Calculated properties

HfTaC2 [P4/mmm], (110) surface, 9.0 Å film; GGA-PBEsol; work function: 3.57 eV
Cu3Pt(111) surface [Pm-3m, no. 221], 4.3 Å thick; GGA-PBE; work function: 5.05 eV
NbTi5(010) surface [Cm, no. 8], 4.3 Å thick; GGA-PBE; work function: 3.41 eV
WC-type NNb(11-20) surface, 7.3 Å thick; GGA-PBE; work function: 4.01 eV [lab value: NNb (phase not stated): work function 3.92 eV]
GaSbSe2Te [R3m, no. 160], isolated sheet, 2 layers thick; LDA (remark: doubtful); work function: 4.38 eV
Al2Si2Sr, thin (11-20)-oriented layer, ~8 Å thick, indexed on the ordered crystal's axes, outermost Sr replaced by Y; r²SCAN; work function: 3.92 eV
Cu(111) surface [Fm-3m, no. 225], 4.2 Å thick; PBE+D3; work function: 4.79 eV [lab value: work function 4.86 eV (single crystal, (111) face, photoelectric)]
MgN2Zr(10-10) surface [R-3m, no. 166], 4.7 Å thick; HSE06@PBE (remark: doubtful: the step to a band edge, which was taken from another method's bands, may not hold here); work function: 3.65 eV
Co(110) surface [Fm-3m, no. 225], 5.0 Å thick; LDA; work function: 4.78 eV [lab value: Co (fcc, Fm-3m): work function 5 eV]
S2V [P-3m1, no. 164], isolated sheet, 3 layers thick; LDA; work function: 5.78 eV
ordered Mg0.5Zn0.5O(100) surface [Cmmm, no. 65], 3.9 Å thick; GGA-PBEsol; work function: 5.55 eV
TiSnSe2Te2 [Pm], sheet, 2 layers; r²SCAN+rVV10 (remark: doubtful); work function: 5.51 eV
SiTi(010) surface [Cmmm, no. 65], 8.4 Å thick; GGA-PBE; work function: 3.60 eV
Se2Ta [P6_3/mmc, no. 194], isolated sheet, 5 layers thick; LDA; work function: 5.68 eV [lab value: Se2Ta (P63/mmc): work function 5.5 eV (film, 4 layers, in-situ ultraviolet photoemission)]
ordered RuGa0.5Al0.5(110) surface [P4/mmm, no. 123], 8.4 Å thick; GGA-PBEsol; work function: 4.76 eV
HfPtSe3Te [Pm, no. 6], isolated sheet, 2 layers thick; LDA (remark: doubtful); work function: 5.09 eV